Calculated properties

cubic SnCu<sub>4</sub>Mn [F-43m] / r²SCAN / total magnetic moment per atom 0.00 μ_B/atom
Na2IrO3 [C2/m] / r²SCAN / ΔE<sub>f</sub> -1.37 eV atom⁻¹
tetragonal Bi<sub>3</sub>Pd<sub>3</sub>Y<sub>2</sub>Lu [I-4m2] / r2SCAN+rVV10 / volume per atom 24.3 Å³ per atom
ScFe4Ga8 [I4/mmm] / r²SCAN / calculated band gap 0.00 eV
tetragonal SnKCsI<sub>6</sub> [I-4] / r2SCAN+rVV10 / volume per atom 42.3 Å³ per atom
cubic Ni<sub>5</sub>Sc [F-43m] / r²SCAN / total magnetic moment per atom 0.38 μ_B/atom
monoclinic Ir<sub>2</sub>BaSe<sub>4</sub> [P2<sub>1</sub>/m] / r²SCAN / rigidity modulus 28 GPa / Young's modulus 72 GPa
CsLi2As [R-3m] / r2SCANh / volume per atom 27.4 Å³ per atom
monoclinic TaLiSiO<sub>5</sub> [Cc] / r²SCAN / volume per atom 12.0 Å³ per atom [lab value: TaLiSiO5 (P21/c): volume = 11.91 Å³/atom (diffraction)]
α-cadmium sulfate / PBE / rigidity modulus 23 GPa / Young's modulus 61 GPa
monoclinic BiNa<sub>3</sub>O<sub>4</sub> [P2/c] / PBE / ΔE<sub>f</sub> -1.36 eV atom⁻¹ [lab value: formation enthalpy = -288 kcal/mol, or -1.56 eV/atom (298 K)]
monoclinic Ca<sub>7</sub>N [C2/m] / r2SCAN+rVV10 / volume per atom 34.1 Å³ per atom
Li2MgBr4 [I-42m] / r2SCAN+rVV10 / theoretical density 3.09 g cm⁻³ / ΔE vs. competing phases 56 meV per atom / cohesive energy per atom 3.24 eV atom⁻¹
cubic InZrRu<sub>2</sub> [Fm-3m] / PBEsol / volume per atom 16.4 Å³ per atom
orthorhombic Ir<sub>6</sub>Mn<sub>6</sub>Nb [Cmmm] / r²SCAN / ΔE<sub>f</sub> -0.46 eV atom⁻¹
triclinic NiCuF<sub>5</sub> [P-1] / r2SCAN+U / ΔE<sub>f</sub> -1.83 eV atom⁻¹
Pb2CdWO6 [Pmn21] / r2SCAN+rVV10 / total magnetic moment per atom 0.00 μ_B/atom
monoclinic TaAcMgRaO<sub>6</sub> [P2<sub>1</sub>/m] / r²SCAN / ΔE<sub>f</sub> -3.36 eV atom⁻¹
Ag3AuS2 [R-3m] / r2SCAN+rVV10 / theoretical density 6.50 g cm⁻³ / ΔE vs. competing phases 93 meV per atom / cohesive energy per atom 3.27 eV atom⁻¹ [lab value: Ag3AuS2 (uytenbogaardtite, R-3c): density = 8.45 g/cm³ (calculated from cell, X-ray)]
tetragonal Eu<sub>2</sub>Rb<sub>2</sub>OTe<sub>2</sub> [I4/mmm] / PBEsol / ΔE(f → empty bands) in the Hubbard-I limit 1.5 eV
As2O3 [Fdd2] / r2SCAN+rVV10 / calculated band gap 3.81 eV [lab value: As2O3 (phase not stated): band gap = 4.0 eV (approximate value)]
B2O3 [C2/c] / r2SCAN+rVV10 / rigidity modulus 46 GPa / Young's modulus 109 GPa [lab value: B2O3 (amorphous): shear modulus = 6.4 GPa (solid-like (unrelaxed) modulus of the glass), Young's modulus = 17.4 GPa (293 K)]
monoclinic CoRbO<sub>2</sub> [P2<sub>1</sub>/c] / r2SCAN+U+rVV10 / ΔE<sub>f</sub> -1.36 eV atom⁻¹
Ca2FeClF6 [P4/mmm] / r2SCAN+U / largest atomic magnetic moment 3.95 μB / saturation magnetization 0.00 T / energy of the lowest non-ferromagnetic order relative to the ferromagnetic state -138 meV per magnetic atom
orthorhombic CaLi<sub>3</sub>F<sub>5</sub> [Cmcm] / r²SCAN / rigidity modulus 41 GPa / Young's modulus 103 GPa
alpha-silver metavanadate / r2SCAN+rVV10 / ΔE<sub>f</sub> -1.79 eV atom⁻¹
tetragonal BeIrLa [P4/nmm] / PBE / volume per atom 21.7 Å³ per atom
orthorhombic CdCa<sub>2</sub>Sb<sub>2</sub> [Cmc2<sub>1</sub>] / r²SCAN / calculated smallest direct gap 1.03 eV
AgAlTe2 [P41212] / r²SCAN / total magnetic moment per atom 0.00 μ_B/atom
tetragonal SnSrBaO<sub>4</sub> [I4mm] / r²SCAN / calculated band gap 3.50 eV
triclinic V<sub>3</sub>Ba<sub>2</sub>HP<sub>6</sub>O<sub>22</sub> [P-1] / r2SCAN+U / calculated band gap 1.51 eV
PdCl2 [R3m] / PBE / ΔE<sub>f</sub> -0.52 eV atom⁻¹ [lab value: PdCl2 (phase not stated): formation enthalpy = -45.4 kcal/mol (298 K)]